InGa3P2Sb2 (space group R3m), +4.5% shear strain between [11-20] and [1-100] / LDA / calculated band-gap energy 0.00 eV
AlLaZnIn2 (space group I4mm) / r2SCAN / calculated band-gap energy 0.00 eV
BaS (space group P63/mmc) / DD-RSH-CAM / calculated band-gap energy 3.47 eV; vs measured: BaS (rock salt, Fm-3m): band gap 3.78 eV (indirect)
Sc2Bi3Sb3S12 (space group R3) / HSE06 / calculated band-gap energy 2.44 eV
Sc5YO9 (space group P3m1, #156) / HSE06 / calculated band-gap energy 4.99 eV
Y2IrAuC (space group P4/mmm, #123) / rMS-RPBEl / calculated band-gap energy 0.00 eV
Rb2CaCdF6 (space group Fm-3m) / HSE06 / calculated band-gap energy 7.18 eV
AuSn (space group Fddd, #70) / r2SCAN / calculated band-gap energy 0.00 eV; vs measured: AuSn (B8_1, P63/mmc): band gap 0 eV (a metal, no gap)
zinc-blende GaN (space group F-43m, #216) / HSE06 / calculated band-gap energy 3.04 eV; vs measured: band gap 3.3 eV (zincblende, low temperature)
InAl5P6 (space group C222, #21), in the InAl5As6 lattice / r2SCAN / calculated band-gap energy 2.10 eV
Al4AsSb3 (space group Amm2, #38) / r2SCAN / calculated band-gap energy 0.85 eV
In2Al5Sb4As3 (space group R3m, #160), external pressure of 3 GPa / GW (G0W0@PBEsol) / calculated band-gap energy 1.27 eV
Ba2SrPbSe4 (space group P2/m) / B3PW91 / calculated band-gap energy 3.33 eV
ZrCu3S4 (space group P-43m), on the lattice of TiCu3S4 / HSE06 / calculated band-gap energy 0.00 eV
CdZn4S5 (space group R3m, #160), shear strain of +1.8% between the [0001] and [11-20] directions / HSE06 / calculated band-gap energy 2.70 eV; vs measured: CdZn4S5 (alloy, F-43m): band gap 3.25 eV (film, 190 nm, optical absorption)
GaVO4 (space group Cmcm, #63) / rMGGAC / calculated band-gap energy 3.89 eV